DFT results

compound  symmetry  case  theory  remark  result  lab value
tetragonal Pd5AuBi2  I4/mmm, tetragonal  -  DFT (r2SCAN)  doubtful  density of states within about 0.4 eV of the Fermi level 0.703 states/eV per atom  -
MgPb4S2Se3  R3m  (11-20) surface, 6.2 Å film  r²SCAN+rVV10  doubtful: the cells may differ in a second way, such as a distortion that only some of them made, so their differences needn't come from the stated change  electron affinity 4.03 eV  -
In2Se  P-3m1  (0001) surface, 11.1 Å film  rMS-RPBEl  -  work function 3.43 eV  -
orthorhombic Ga  Cmcm, orthorhombic  (010) slab, d_slab = 16.0 Å  LDA+SOC  -  work function 4.55 eV  Ga (orthorhombic, Cmce): work function = 4.2 eV
tetragonal InAl4P2As3  I-4m2, tetragonal  Ti-on-In substitution, 1-in-5 replacement  evGW0@r²SCAN  doubtful  calculated widest gap near the Fermi level 1.468 eV  -
RuRh2Ga3  P4/mmm  (110) surface, 8.5 Å film  r²SCAN+D3(BJ)  -  work function 4.79 eV  -
ScRh3Si7  R-3c  Zn substituting for Si (9-fold site), 1 in 28  rev-vdW-DF2  -  density of states within about 0.4 eV of the Fermi level 0.151 states/eV per atom  -
monoclinic C3Se2Cl4  P2_1/m, monoclinic  neutral C vacancy (next to 2 C), periodic cell with 36 atoms  DD-RSH-CAM  -  calculated gap between filled and empty levels 2.044 eV; net spin moment of the cell 0.000 μB; largest spin moment on one atom 0.522 μB  -
Ti6Ni7Al16  Fm-3m  Fe substituting for Ni (site 1 of 2), 1 in 7  OFR2  doubtful: it includes the strain energy of another functional's geometry  substitution energy 0.62 eV  -
rhombohedral InAl3BAs5  R3m, rhombohedral  (11-20) slab, d_slab = 5.9 Å  HISS  -  electron affinity 4.44 eV  -
KBrF6  R-3m  -  HISS+SOC  -  calculated smallest direct gap 5.537 eV  -
tetragonal GaAl4As3Sb2  I-4m2, tetragonal  -  DFT (r2SCAN)  -  formation energy -0.41 eV/atom  -
orthorhombic Ni8InSn2  Immm, orthorhombic  (001) slab, d_slab = 5.5 Å  DFT (r2SCAN)  -  mean distance to the nearest neighbour 2.513 Å; distance between the film's outermost nuclei 3.604 Å; shortest distance between two atoms 2.482 Å  -
alpha-Bi2SeO5  Aem2, orthorhombic  -  HSE06@PBE  -  calculated widest gap near the Fermi level 4.030 eV; calculated gap between filled and empty levels 4.030 eV  -
hexagonal TaNbCN  P6_3mc, hexagonal  neutral Nb on the Ta site, 32-atom supercell, elemental reference states  TM  doubtful: it includes the strain energy of another functional's geometry  formation energy -0.06 eV  -
Ni5Cu4  I4/mmm  (001) surface, 5.2 Å film  DFT (r2SCAN)  doubtful  net magnetic moment 0.38 μB/atom  -
monoclinic Tl4ZrTe4  C2/m, monoclinic  (110) slab, d_slab = 12.1 Å  hybrid DFT (HSE06)  -  surface energy 0.25 J/m2  -
Ti2NbAl9  I4/mmm  neutral Nb-on-Ti antisite, 48-atom cell, from the pure elements  DFT (PBEsol)  -  formation energy -0.08 eV  -
tetragonal Y2Sc3  I4/mmm, tetragonal  -  DFT (PBEsol)  -  elastic constant C33 63.20 GPa; elastic constant C44 33.22 GPa; Poisson's ratio (Hill average) 0.294; longitudinal speed of sound in a polycrystal 4.478 km/s; transverse speed of sound in a polycrystal 2.417 km/s; elastic Debye temperature 269.8 K  -
tetragonal YRu4P2  P4_2/mnm, tetragonal  -  DFT (PBEsol)  -  volume 14.6 Å³/atom  -
tetragonal Ba3LaAg4  P4/mmm, tetragonal  (110) slab, d_slab = 8.3 Å  DFT (PBEsol)  -  surface energy 0.57 J/m2  -
triclinic In3Ga5P2As6  P1, triclinic  neutral P vacancy (site 2 of 2), 32-atom supercell, elemental reference states  DFT (r2SCAN)  -  formation energy 2.92 eV  -
monoclinic CuNiO2  C2/m, monoclinic  (100) slab, d_slab = 4.8 Å  r²SCAN+rVV10  doubtful  ionization energy 5.10 eV  -
cubic MgZrPdAg  F-43m, cubic  -  EAM (force field)  -  longitudinal speed of sound in a polycrystal 4.681 km/s; transverse speed of sound in a polycrystal 2.006 km/s; elastic Debye temperature 253.9 K  -
InGeBr3  P-1  neutral Ge vacancy, 30-atom cell  DD-RSH-CAM  -  calculated widest gap near the Fermi level 2.192 eV; calculated gap between filled and empty levels 2.192 eV  -
trigonal CaBi2O6  P-31m, trigonal  (11-20) slab, d_slab = 5.5 Å  DFT (PBEsol)  -  ionization energy 7.22 eV  -
VTiTaC3  P3m1  neutral C vacancy (next to 3 Ta and 3 Ti), 24-atom cell  r²SCAN+rVV10  -  density of states within about 0.4 eV of the Fermi level 0.383 states/eV per atom  -
Ni  -  Cr at a substitutional site, 1-in-27 replacement  r²SCAN+rVV10  -  substitution energy 0.31 eV  -
tetragonal Hf2MoSi2  P4/mbm, tetragonal  (101) slab, d_slab = 11.4 Å  optB88-vdW  -  density of states within about 0.2 eV of the Fermi level 0.520 states/eV per atom  -
rhombohedral MgZn4O5  R3m, rhombohedral  -  GW (G0W0 from r²SCAN)  -  calculated widest gap near the Fermi level 2.632 eV; calculated gap between filled and empty levels 2.632 eV  Mg0.2Zn0.8O (wurtzite, P63mc): band gap = 3.58 eV (film, 300 K, UV-Vis transmittance and reflectance)
α-As2Te3  C2/m, monoclinic  Cu-on-Te substitution (site 3 of 3), 1-in-18 replacement  hybrid DFT (HSE06)  doubtful: it includes the strain energy of another functional's geometry  substitution energy 1.51 eV  -
rhombohedral Cs5CuBi2  R-3m, rhombohedral  -  PET-OMat-S (machine-learned potential)  -  elastic constant C44 2.34 GPa; Poisson's ratio (Hill average) 0.332; longitudinal speed of sound in a polycrystal 1.788 km/s; transverse speed of sound in a polycrystal 0.897 km/s; elastic Debye temperature 82.06 K  -